{"compound": "Hf2ZrS6 (hafnium zirconium sulfide)", "space_group": "P-3m1, No. 164", "system": "under uniaxial strain of +1.5% in the [1-100] direction", "method": "PBE+D3(BJ)", "lowest optical phonon at the zone centre (negative if imaginary) [cm⁻¹]": 21.56, "mean electronic relative permittivity": 9.221, "long-wavelength refractive index (mean over directions)": 3.037}
{"compound": "Hg4CdTe5 (mercury cadmium telluride)", "space_group": "Imm2, No. 44", "method": "Stillinger-Weber (force field)", "lowest optical phonon at the zone centre (negative if imaginary) [cm⁻¹]": 33.14}
{"compound": "Ge2SeTe", "space_group": "R-3m, No. 166", "method": "DFT (PBE)", "lowest optical phonon at the zone centre (negative if imaginary) [cm⁻¹]": -106.8}
{"compound": "CdHgS2", "space_group": "P3m1", "system": "+1.5% biaxial strain in the (0001) plane, other dimensions held", "method": "Stillinger-Weber (force field)", "lowest optical phonon at the zone centre (negative if imaginary) [cm⁻¹]": 73.75}
{"compound": "WS3 (tungsten trisulfide)", "space_group": "Pm-3m, No. 221", "system": "ε_biax = -1.2% in the (111) plane", "method": "GFN1-xTB (tight binding)", "lowest optical phonon at the zone centre (negative if imaginary) [cm⁻¹]": 99.14}
{"compound": "MgZn3O4 (magnesium zinc oxide)", "space_group": "Pmm2, No. 25", "system": "ε_biax = -3% in the (001) plane", "method": "DFT (PBEsol)", "lowest optical phonon at the zone centre (negative if imaginary) [cm⁻¹]": 78.07}
{"compound": "NaTaS3 (sodium tantalum sulfide)", "space_group": "R3c, No. 161", "method": "DFT (PBE)", "lowest optical phonon at the zone centre (negative if imaginary) [cm⁻¹]": 56.65}
{"compound": "AlYO3 (aluminum yttrium oxide)", "space_group": "P3m1, No. 156", "system": "ε_biax = -1% in the (0001) plane", "method": "DFT (PBEsol)", "lowest optical phonon at the zone centre (negative if imaginary) [cm⁻¹]": 138.3, "mean electronic relative permittivity": 4.042, "experiment": "unstrained AlYO3 (orthorhombic distorted perovskite (Pbnm), Pnma): electronic permittivity = 3.7 (single crystal, along c, 300 K, spectroscopic ellipsometry)"}